Calculated properties

[DFT-PBEsol] hexagonal AlRu (space group P6₃/mmc): room-temperature resistivity = 7.3 uOhm cm; vs lab value: AlRu (Pm-3m): resistivity = 14.3 μΩ cm (polycrystal, 300 K, van der Pauw)
[DFT-PBEsol] cubic ordered Zr₀.₂₅Ti₀.₇₅N (space group Pm-3m): room-temperature resistivity = 18.3 uOhm cm
[DFT-r2SCAN] cubic nickel disilicide (NiSi₂) (space group Fm-3m), at 10 GPa: room-temperature resistivity = 10.9 uOhm cm; vs lab value: NiSi2 (Fm-3m) at ambient pressure: resistivity = 50 μΩ cm (295 K)
[DFT-PBEsol] fcc Ir (space group Fm-3m), +2.4% uniaxial strain along [001]: room-temperature resistivity = 4.7 uOhm cm; vs lab value: unstrained Ir (cubic, Fm-3m): resistivity = 4.7 μΩ cm (273 K)
[DFT-PBEsol] trigonal titanium aluminide (TiAl) (space group P-3m1): room-temperature resistivity = 44.3 uOhm cm; vs lab value: TiAl (P4/mmm): resistivity = 31 μΩ cm (295 K)
[DFT-PBEsol] rock-salt HfC (space group Fm-3m), -0.5% biaxial strain in the (110) plane: room-temperature resistivity = 13.2 uOhm cm; vs lab value: unstrained HfC (rock salt, Fm-3m): resistivity = 45 μΩ cm
[DFT-PBEsol] LaCu2 (space group P6/mmm), +1.6% uniaxial strain along [0001]: room-temperature resistivity = 17.4 uOhm cm
[DFT-r2SCAN] trigonal AuAg₂In (space group P-3m1): room-temperature resistivity = 7.4 uOhm cm